## PtWTi₂Si₄ [Pm], at 4 GPa
r2SCAN results
cell volume per atom: 15 A^3/atom

## TiZr₂HfO₈ [Pmm2]
CHGNet 0.3.0 (machine-learned potential) results
cell volume per atom: 11 A^3/atom

## FeAs [F-43m]
LDA results
cell volume per atom: 17 A^3/atom
experimental value: FeAs (Pnma): volume 13.81 Å³/atom (diffraction)

## HfTi4V2N7 [R3m], -1.5% biaxial strain in the (0001) plane
PET-OMat-S (machine-learned potential) results
cell volume per atom: 10 A^3/atom

## PtNbSe₄ [P2/m]
vdW-DF-cx results
cell volume per atom: 22 A^3/atom

## ordered Ge₀.₅Si₀.₅O₂ [Cmmm], +3% uniaxial strain along [010]
LDA results
cell volume per atom: 9 A^3/atom

## ordered GeTe₀.₇₅Se₀.₂₅ [Pm-3m]
PBE results
cell volume per atom: 26 A^3/atom

## GaAgOTe [R3m]
LDA results
cell volume per atom: 18 A^3/atom

## Al₄Ag [I4/mmm]
EAM (force field) results
cell volume per atom: 17 A^3/atom

## Pd₂CaAs₂ [I4/mmm], +1% biaxial strain in the (001) plane
PBEsol results
cell volume per atom: 19 A^3/atom

## InSb
PBEsol results
cell volume per atom: 35 A^3/atom
experimental value: volume 33.98 Å³/atom (diffraction)

## T-phase NbAgO₃
r2SCAN results
cell volume per atom: 12 A^3/atom
experimental value: NbAgO3 (Pbcm): volume 12.15 Å³/atom (292 K, diffraction)

## TiZrGe₂Si₂ [C2], +1% biaxial strain in the (001) plane
PET-OMat-S (machine-learned potential) results
cell volume per atom: 17 A^3/atom

## cassiterite (SnO₂)
PET-OMAD-S (machine-learned potential) results
cell volume per atom: 12 A^3/atom
experimental value: volume 11.91 Å³/atom (diffraction)

## SnNaClBr₂ [P4/mmm]
PBEsol results
cell volume per atom: 36 A^3/atom

## Al₂B₂N₃Sb [Amm2]
PBEsol results
cell volume per atom: 14 A^3/atom

## Ba3SrO4 [Pm-3m]
r2SCAN results
cell volume per atom: 20 A^3/atom

## TaNb₂TiC₄ [P2/m]
r2SCAN results
cell volume per atom: 11 A^3/atom

## Ga7P6As [Cm]
r2SCAN+D3(BJ)-ATM results
cell volume per atom: 20 A^3/atom

## Nb₂TaHfN₄ [P2/m]
LDA results
cell volume per atom: 11 A^3/atom

## HgCd₂S₃ [I-4m2], +1% biaxial strain in the (001) plane
PBEsol results
cell volume per atom: 25 A^3/atom

## ordered CdS₀.₅Se₀.₅ [P3m1]
MACE-MPA-0 (machine-learned potential) results
cell volume per atom: 28 A^3/atom

## Co4Pd [Cmcm], +3% uniaxial strain along [100]
PBE results
cell volume per atom: 12 A^3/atom

## ordered In₀.₅Al₀.₅Sb [R3m], -3% uniaxial strain along [0001]
CHGNet 0.3.0 (machine-learned potential) results
cell volume per atom: 33 A^3/atom

## V₂Hf₃Te₁₀ [P-3m1]
PBE+D3(BJ) results
cell volume per atom: 26 A^3/atom

## Ni₃B₂MnO₈ [Pmc2₁]
PBE+U results
cell volume per atom: 10 A^3/atom

## trigonal Te, +2% biaxial strain in the (0001) plane
PBEsol+D3(BJ) results
cell volume per atom: 32 A^3/atom
experimental value: unstrained Te (P3121): volume 33.99 Å³/atom (diffraction)

## ordered InAs₀.₂₅P₀.₇₅ [P1], Cm order with 42% unlike pairs
PET-OMAD-S (machine-learned potential) results
cell volume per atom: 26 A^3/atom

## ordered Ba₀.₂₅Ca₀.₇₅O [C2/m]
rigid-ion Morse (force field) results
cell volume per atom: 15 A^3/atom

## ReMoW₂S₈ [P3m1], -0.8% biaxial strain in the (11-20) plane
PBE+D3(BJ) results
cell volume per atom: 17 A^3/atom

## MgCd3Zn2O6 [Cm], +1.6% biaxial strain in the (001) plane
PBE results
cell volume per atom: 14 A^3/atom

## HgCd₂S₂Se [P3m1], at 0.5 GPa
PBE results
cell volume per atom: 27 A^3/atom